Calculated properties

When lithium at the zinc position (Li_Zn) (next to 1 Pd and 2 Zn) in Ba3Pd2Zn4 intermetallic [C2/m, #12] (site fraction 1/12) is calculated with r2SCAN, the substitution energy is 0.4 eV.
We ran BEEF-vdW on magnesium at the zinc position (Mg_Zn) (10-fold site) in LaNi4Zn8 intermetallic [C2/m, #12] (site fraction 1/16) and found that its density of states within about 0.4 eV of the Fermi level is 0.584 states/eV per atom.
We ran r2SCAN on silicon at the arsenic position (Si_As) (site 1 of 2) in As2In3Sb [P63mc, #186] (site fraction 1/12) and found that its substitution energy is 1.5 eV.
We ran PBEsol on Cu8Li3Zn3 intermetallic [C2/m, #12] and found that its bulk modulus is 108 GPa.
We ran r2SCAN on a nanosheet of vanadium chromium sulfide V2CrS6 [C2/m, #12] (1-layer-thick film) (remark: doubtful: it includes the strain energy of another functional's geometry) and found that its formation energy is -0.9 eV per atom.
When a neutral niobium monovacancy (V_Nb) in ScNbPd6 intermetallic [P4/mmm, #123] (32-atom simulation cell, with respect to the elemental phases) is calculated with HSE06 (remark: doubtful: it includes the strain energy of another functional's geometry), the formation energy is 1.8 eV.
When Au4Hf2ZrSn4 intermetallic [Fmm2, #42] is calculated with DD-r²SCANH, the calculated widest gap near the Fermi level is 0.698 eV and the calculated gap between filled and empty levels is 0.698 eV.
When Bi substituting for Sn in SrMg6Sn2 [P4/mmm] (1 in 8) is calculated with PBEsol, the substitution energy is 0.0 eV.
When chlorine at the selenium position (Cl_Se) (site 2 of 2) in SSe2 [P21, #4] (site fraction 1/24) is calculated with PBE0, the calculated gap between filled and empty levels is 1.650 eV, the net spin moment of the cell is 1 μB and the largest spin moment on one atom is 0.341 μB.
When the tantalum selenide Ta2Se3 [P21/m, #11] is calculated with HSE06, the calculated band gap is 0.0 eV.
When C2GeNb4Sb [P-6m2, #187] is calculated with HSE06, the density of states within about 0.4 eV of the Fermi level is 0.373 states/eV per atom.
When indium at the thallium position (In_Tl) (site 1 of 2) in potassium sodium thallium bromide KNaTl2Br4 [P2/m, #10] (site fraction 1/8) is calculated with PBEsol, the substitution energy is 0.4 eV.
We ran r2SCAN on yttrium at the lutetium position (Y_Lu) in cesium lutetium telluride CsLuTe2 [P63/mmc, #194] (site fraction 1/8) and found that its lattice constant a is 4.471 Å, its lattice constant c is 17.78 Å, its mean distance from the doped site to its 6 nearest neighbours is 3.106 Å and its change in volume per atom is 0.479 %.
When a neutral carbon interstitial defect (C_i) in ZnAl intermetallic [P4/nmm, #129] (cell size N_atoms = 32) is calculated with HSE06 (remark: doubtful), the density of states within about 0.4 eV of the Fermi level is 0.272 states/eV per atom.
When the SeSnTe (100) surface [C2/m, #12] (thickness t = 5.8 Å) is calculated with rMGGAC, the ionization potential is 5.7 eV.
We ran HSE06 on a (010) slab of chromium cobalt phosphide CrCoP [Pnma, #62] (thickness t = 3.5 Å) (remark: doubtful) and found that its work function is 4.6 eV.
When the AgAsO3 (110) surface [C2/m, #12] (thickness t = 12.2 Å) is calculated with HISS, the calculated band gap is 3.1 eV.
When Ti2CO [I41/amd] is calculated with MACE-MPA-0 (machine-learned potential), the formation energy is -1.9 eV per atom.
We ran r2SCAN on Hf substituting for Sc in MgSc2Co [P4/mmm] (1 in 16) and found that its net spin moment of the cell is 9.182 μB and its largest spin moment on one atom is 1.466 μB.
We ran r2SCAN on cadmium at the magnesium position (Cd_Mg) in Mg6NSi2 [Fm-3m, #225] (site fraction 1/48) and found that its substitution energy is 0.9 eV.
When a neutral oxygen monovacancy (V_O) (site 1 of 3) in AgGaO8Se2 [C2/m, #12] (48-atom simulation cell, with respect to the elemental phases) is calculated with HSE06 (remark: doubtful: it includes the strain energy of another functional's geometry), the formation energy is 0.9 eV.
When a neutral Zn interstitial in Sr4PdZn3 [Pmm2] (32-atom cell) is calculated with rMS-RPBEl, the density of states within about 0.4 eV of the Fermi level is 0.650 states/eV per atom.
We ran r²SCANh on Hg3S2Se2Zn [Cmm2, #35] and found that its calculated widest gap near the Fermi level is 0.626 eV and its calculated gap between filled and empty levels is 0.626 eV.
When arsenic at the germanium position (As_Ge) in barium palladium germanide BaPd3Ge [Imma, #74] (site fraction 1/6) is calculated with TM (remark: doubtful: it includes the strain energy of another functional's geometry), the substitution energy is -0.3 eV.
When a thin (110)-oriented layer of cobalt gallium germanide CoGaGe (roughly 10 angstroms thick, using the ordered phase's crystallographic axes) is calculated with LDA, the work function is 4.9 eV.
Experimentally, CdF2 (fluorite, Fm-3m) has an electron affinity of 4 eV (single crystal, photoemission yield). We ran r2SCAN on a (110) slab of cadmium fluoride CdF2 [P42/mnm, #136] (thickness t = 7.2 Å) and found that its electron affinity is 5.2 eV.
When Al0.8In0.2N (alloy, P63mc) is measured, the band gap is 4.44 eV (film, in the basal plane, 300 K, spectroscopic ellipsometry). We ran r²SCAN+D4 on InAl4N5 [Imm2] and found that its calculated widest gap near the Fermi level is 2.704 eV and its calculated gap between filled and empty levels is 2.704 eV.
When Ti8Ta [I4/mmm] is calculated with r2SCAN, the volume is 17 Å³ per atom.
We ran r2SCAN on a neutral bismuth monovacancy (V_Bi) in Cs5CuBi2 intermetallic [R-3m, #166] (cell size N_atoms = 32) and found that its net spin moment of the cell is 0.989 μB and its largest spin moment on one atom is 0.061 μB.
We ran PBEsol on niobium at the zirconium position (Nb_Zr) (site 3 of 3) in zirconium titanium nitride Zr5Ti3N8 [P4/mmm, #123] (10% Nb-doped) and found that its density of states within about 0.4 eV of the Fermi level is 0.394 states/eV per atom.
When a (110) slab of MgPd2Ga intermetallic [Fm-3m, #225] (thickness t = 4.4 Å) is calculated with r2SCAN, the mean distance to the nearest neighbour is 2.623 Å, the distance between the film's outermost nuclei is 2.714 Å and the shortest distance between two atoms is 2.600 Å.
When Hf2ZrPd9 intermetallic [P4/mmm, #123] is calculated with PBEsol (remark: doubtful: the average over energy may be far from the value at the Fermi level itself, and can even change the other way), the density of states within about 0.4 eV of the Fermi level is 0.578 states/eV per atom.